{"formula": "ordered Si0.5Ge0.5", "sg": "P21", "xc": "GGA-PBEsol", "ω_max(Γ) of the simulation cell [cm-1]": 472.2, "enthalpy of mixing ΔH_mix with respect to pure P43212 germanium and P43212 silicon [meV/atom]": 24.64}
{"formula": "ordered Cs0.25Rb0.75Cl2", "sg": "Cm", "xc": "GGA-PBEsol", "Debye characteristic temperature from elastic data [K]": 119.9}
{"formula": "SrC2", "sg": "P42/mnm", "experiment": "SrC2 (I4/mmm): volume 19.09 Å³/atom (diffraction)", "xc": "BEEF-vdW", "atomic volume [Å³ per atom]": 21.1}
{"formula": "ordered Cd0.25Zn0.75O", "sg": "P-4m2", "xc": "GGA-PBEsol", "bulk modulus K [GPa]": 134}
{"formula": "Hg3Se3TeZn", "sg": "R3m", "xc": "r2SCAN+D3(BJ)-ATM", "enthalpy of formation [eV/atom]": -0.34}
{"formula": "NbPtSn2Te8", "sg": "P2/m", "xc": "LDA", "remark": "doubtful: it relaxed to a cell whose proportions differ from the given one's by over 8%", "calculated electronic band gap [eV]": 0.00}
{"formula": "Co2P2SSe", "sg": "P21", "xc": "r²SCAN", "ω_max(Γ) of the simulation cell [cm-1]": 455.4, "E_mix (ref. CoPSe and CoPS, both P213) [meV/atom]": 14.70}
{"formula": "ordered Zr2Ge0.5Si0.5", "sg": "I422", "case": "-4.5% biaxial strain in the (100) plane, other dimensions held", "xc": "r²SCAN", "remark": "without LO-TO splitting", "maximum zone-center phonon frequency (no LO-TO splitting) [cm-1]": 368}
{"formula": "ordered VSe1.5Te0.5", "sg": "P-6m2", "xc": "r2SCAN+D3(BJ)", "elastic modulus C13 [GPa]": 13.16, "elastic modulus C33 [GPa]": 43.83, "elastic modulus C44 [GPa]": 11.66, "max. atomic spin moment ms [Bohr magnetons]": 1.174, "Poisson's ratio (Voigt–Reuss–Hill average)": 0.276}
{"formula": "CaCd2Zn2Te5", "sg": "R3m", "xc": "HSE", "atomic volume [Å³ per atom]": 34.3}
{"formula": "Au2GaInS4", "sg": "I-4", "xc": "optB88-vdW", "minimum optical phonon frequency ω_min at the Γ point (imaginary modes negative) [cm-1]": -34.79}
{"formula": "ordered Sn0.5Ge0.4Si0.1", "sg": "Imm2", "xc": "GFN1-xTB (tight binding)", "remark": "without LO-TO splitting", "maximum zone-center phonon frequency (no LO-TO splitting) [cm-1]": 303}
{"formula": "Lu6S12W", "sg": "R-3", "xc": "MS1", "remark": "doubtful: it includes the strain energy of another functional's geometry", "enthalpy of formation [eV/atom]": -1.63}
{"formula": "BaCdIn3", "sg": "I-4m2", "xc": "r2SCAN+SOC", "calculated electronic band gap [eV]": 0.00}
{"formula": "AgCF3O3S", "sg": "R-3", "xc": "r2SCAN+rVV10", "remark": "doubtful: it includes the strain energy of another functional's geometry", "enthalpy of formation [eV/atom]": -1.36}
{"formula": "LaPdPb2Si", "sg": "I4mm", "xc": "r²SCAN", "minimum optical phonon frequency ω_min at the Γ point (imaginary modes negative) [cm-1]": 56.09}